With DFT (PBEsol), we obtain for ScGaAl2N4 [P-42m] (+0.8% biaxial strain in the (001) plane) a lowest optical-branch frequency at the BZ center (negative for an imaginary mode) of 205.1 cm-1 and a direction-averaged optical dielectric constant of 5.720.

With HSE06@PBE, we obtain for SnZn2SiN4 [Pc] a calculated E_g of 2.5 eV.

Calculations on rutile (TiO2) with DFT (PBEsol) yield a formation energy from the elements of -3.1 eV per atom. In the lab, it shows a formation enthalpy of -945 kJ/mol (rutile, 298 K).

With DFT (PBEsol), we obtain for GeSi15 [Amm2] (-2.4% biaxial strain in the (010) plane, other dimensions held) (remark: doubtful) a strain-induced change in total energy of 17.46 meV/atom.

With WC, we obtain for AlAgCo [P3m1] a density of electronic states g(E) within roughly 0.2 eV on either side of the Fermi level of 0.774 states/eV per atom, an average Fermi velocity of 3.083 10⁵ m/s, a spin polarisation near the Fermi level of -45.98 % and a maximum local spin moment of 1.122 μ_B.

With PBE+D3(BJ), we obtain for PbSnO2 [P4/nmm] (+1.6% biaxial strain in the (001) plane) a strain-induced change in total energy of 3.690 meV/atom and an average in-plane normal stress (+ tensile, − compressive) of 2.015 GPa.

Calculations on 4H-SiC [P63mc] with r2SCAN meta-GGA yield a relative energy vs. the P3m1 polymorph of 0.03 meV/atom.

Calculations on Zr2Te2SeS [P3m1] with PBE+D3(BJ) yield a density of electronic states g(E) within roughly 0.2 eV on either side of the Fermi level of 0.241 states/eV per atom, a ħω_p (directional average) of 2.119 eV, an ω_p (basal plane) of 2.557 eV, an intraband plasma frequency ω_p (E ∥ c) of 0.629 eV, a ρ_0λ averaged over transport directions of 50.82 10⁻¹⁶ Ω m² and an in-plane ρλ product of 35.36 10⁻¹⁶ Ω m².

With rVV10, we obtain for Fe2OSe [P4/mmm] (remark: not the ground state) a bulk elastic modulus of 74 GPa.

With MACE-MPA-0 (machine-learned potential), we obtain for MnSnNBi [P3m1] (remark: not the ground state; doubtful: it relaxed to a cell whose proportions differ from the given one's by over 8%) a lowest optical-branch frequency at the BZ center (negative for an imaginary mode) of 42.33 cm-1.

With DFT-LDA, we obtain for ordered Si0.6Ge0.4 [R-3m] a density of electronic states g(E) within roughly 0.2 eV on either side of the Fermi level of 0.413 states/eV per atom.

With DFT-LDA, we obtain for PtS2 [P-3m1] (-1.5% uniaxial strain along [11-20]) an atomic volume of 16 Å³/atom. When unstrained PtS2 (P-3m1) is measured, the volume is 18.26 Å³/atom (diffraction).

With r2SCAN meta-GGA, we obtain for wurtzite CdO (+2% biaxial strain in the (0001) plane) a strain-induced change in total energy of 1.165 meV/atom and an average in-plane normal stress (+ tensile, − compressive) of -1.218 GPa.

Calculations on CoIrMn2Ge2 [P-6m2] (+2% biaxial strain in the (0001) plane) with MACE-MPA-0 (machine-learned potential) yield an atomic volume of 14 Å³/atom.

With DFT (PBE), we obtain for W2MoN3 [Immm] (on the lattice of Hf2MoN3) a calculated E_g of 0.0 eV.

Calculations on CrHgSr2S4 [P4/mmm] (+1.5% shear strain between [001] and [100]) with DFT (PBE) yield a maximum local spin moment of 3.663 μ_B.